Calculations on NbZrO4 [Pc, no. 7] with GGA-PBE yield a volume of 11.2 Å³ per atom.

With SevenNet-l3i5 (machine-learned potential), we obtain for body-centered cubic aluminium a volume of 16.7 Å³ per atom. In experiments on Al (Fm-3m), the volume is 16.60 Å³/atom (diffraction).

Calculations on RuMoCN [P63mc] with SevenNet-l3i5 (machine-learned potential) yield a volume of 10.8 Å³ per atom.

With PBE+D3, we obtain for LiSbSe2 [R-3m, no. 166] a volume of 22.8 Å³ per atom.

Calculations on lanthanum polyphosphate (LaP3O9) [C2221, no. 20] with SevenNet-l3i5 (machine-learned potential) yield a volume of 14.4 Å³ per atom. Measurements on it find a volume of 13.90 Å³/atom (diffraction).

With PET-MAD-S 1.6 (machine-learned potential), we obtain for BaAl2HfO6 [P4/mmm] a volume of 10.4 Å³ per atom.

Calculations on W2MoO9 [Cmmm, no. 65] with GGA-PBE yield a volume of 15.3 Å³ per atom.

Calculations on TiWZn6 [P4/mmm, no. 123] ((001)-plane biaxial strain: +2%) with LDA yield a volume of 13.8 Å³ per atom.

With PET-OMat-S (machine-learned potential), we obtain for BaMnSb2 [I4/mmm, no. 139] a volume of 30.5 Å³ per atom. In experiments on it, the volume is 31.22 Å³/atom (diffraction).

Calculations on HfZr3N4 [C2/m] with PET-OMat-S (machine-learned potential) yield a volume of 12.0 Å³ per atom.

Calculations on CdNi2O4 [Fd-3m, no. 227] with MACE-MPA-0 (machine-learned potential) yield a volume of 11.3 Å³ per atom.

With MACE-MPA-0 (machine-learned potential), we obtain for Pb2SnTiO6 [Amm2, no. 38] a volume of 13.8 Å³ per atom.

With GGA-PBEsol, we obtain for CrTeO6 [P4/mbm, no. 127] a volume of 12.2 Å³ per atom.

With MACE-MPA-0 (machine-learned potential), we obtain for FeSi-type OsSi [P213] a volume of 13.5 Å³ per atom. In experiments on it, the volume is 13.22 Å³/atom (diffraction).

With LDA, we obtain for cubic chromium(III) nitride (remark: not the ground state) a volume of 8.0 Å³ per atom. As measured, CrN (Fm-3m) has a volume of 8.92 Å³/atom (diffraction).

With CHGNet 0.3.0 (machine-learned potential), we obtain for layered Li2MnO3 [C2/m, no. 12] (uniaxially strained by +1.6% along [010]) a volume of 8.7 Å³ per atom. Experiment gives unstrained Li2MnO3 (C2/m) a volume of 8.32 Å³/atom (diffraction).